O4 Si1 Sn1 (#31) by r²SCAN => volume 9.9 Å³ per atom
Hf2 S1 Se4 Te1 Zr1 (#8) by r2SCAN+rVV10 (remark: doubtful: it includes the strain energy of another functional's geometry) => energy of mixing from Hf2ZrSSe5 and Hf2ZrSTe5 in the Cm structure 1.113 meV/atom
orthorhombic lithium magnesium nitride, (001) slab, slab thickness = 10.0 Å by GGA-PBE => electron affinity 2.35 eV
carborundum (#187) by MEAM (force field) => volume 9.8 Å³ per atom [measured: SiC (24-layer polytype, R3m): volume 10.37 Å³/atom (diffraction)]